Simulation summary

CoMgTe₃ in P2₁/m, monoclinic
functional: r2SCAN+rVV10
V/N: 24 Å³/atom

NiCo3S4 in P-3m1
functional: r2SCAN+rVV10
V/N: 14 Å³/atom

V₆AlN₇ in R3̄m, rhombohedral
functional: DFT-r2SCAN
V/N: 8 Å³/atom

BeHgO₂ in I2₁3, cubic
functional: r2SCAN+rVV10
V/N: 13 Å³/atom

Al₃IrPa₂ in P6₃/mmc, hexagonal
functional: DFT-r2SCAN
V/N: 19 Å³/atom

ScB₃S₆ in P6₃/m, hexagonal
functional: r2SCAN+rVV10
V/N: 22 Å³/atom

PdScB in Cmcm, orthorhombic
functional: DFT-r2SCAN
V/N: 13 Å³/atom

GaAu₂ in Pnma, orthorhombic
functional: DFT-r2SCAN
V/N: 18 Å³/atom
experiment: GaAu2 (Cmc21): volume 16.81 Å³/atom (diffraction)

Al₈Co₄Sc in I4/mmm, tetragonal
functional: DFT-r2SCAN
V/N: 14 Å³/atom

Cu2Ta4O11 in C2/c
functional: DFT-r2SCAN
V/N: 12 Å³/atom

CuAlS2 in Pna21
functional: DFT-HSE06
V/N: 19 Å³/atom
experiment: CuAlS2 (I-42d): volume 18.38 Å³/atom (diffraction)

InBS₃ in R32, rhombohedral
functional: r2SCAN+rVV10
V/N: 20 Å³/atom

Mn₃BaS₄ in R3̄m, rhombohedral
functional: DFT-r2SCAN
V/N: 21 Å³/atom

Ni₃Ta₅Ba in Cmme, orthorhombic
functional: DFT-r2SCAN
V/N: 22 Å³/atom

FeNa₂I₄ in Amm2, orthorhombic
functional: r2SCAN+U+rVV10
V/N: 34 Å³/atom

rhombohedral AlBiO₃ in R3c, rhombohedral
functional: optB86b-vdW
V/N: 11 Å³/atom

LaV2Ag in Pmma
functional: DFT-r2SCAN
V/N: 21 Å³/atom

barium orthotitanate (Ba₂TiO₄) in I4/mmm, tetragonal
functional: DFT-r2SCAN
V/N: 15 Å³/atom
experiment: Ba2TiO4 (P21/c): volume 17.65 Å³/atom (diffraction)

SnHf₂O₆ in P2₁/c, monoclinic
functional: r2SCAN+rVV10
V/N: 12 Å³/atom

Ag3AsO4 in P-43n, no spin
functional: r2SCAN+rVV10
V/N: 14 Å³/atom
experiment: Ag3AsO4 (P-43n): volume 14.31 Å³/atom (diffraction)

BF3 in P41212
functional: r2SCAN+rVV10
V/N: 13 Å³/atom
experiment: BF3 (P-1): volume 14.54 Å³/atom (diffraction)

BaKAs in F4̄3m, cubic
functional: DFT-r2SCAN
V/N: 40 Å³/atom

PdMgY₂O₅ in Pna2₁, orthorhombic
functional: DFT-r2SCAN
V/N: 13 Å³/atom

VO2F in C2
functional: DFT-r2SCAN
V/N: 12 Å³/atom

ZrAsTe in Immm, orthorhombic, NSP calculation
functional: r2SCAN+rVV10
V/N: 24 Å³/atom

silver selenate (Ag₂SeO₄) in Pnma, orthorhombic
functional: DFT-r2SCAN
V/N: 14 Å³/atom
experiment: Ag2SeO4 (Fddd): volume 14.60 Å³/atom (diffraction)

RuCo₂BaO₅ in P6₃mc, hexagonal
functional: r2SCAN+U
V/N: 13 Å³/atom

LiBeTiF7 in R3
functional: DFT-r2SCAN
V/N: 15 Å³/atom

Ni₂La₂Te₅ in Pbam, orthorhombic
functional: r2SCAN+rVV10
V/N: 27 Å³/atom

Pd5Si3 in Pnma, no spin
functional: DFT-r2SCAN
V/N: 14 Å³/atom

ordered Zr₀.₇₅Ti₀.₂₅B₂ in Pmmm, orthorhombic
functional: DFT-r2SCAN
V/N: 10 Å³/atom

WBe2C2 in P63/mmc
functional: DFT-r2SCAN
V/N: 8 Å³/atom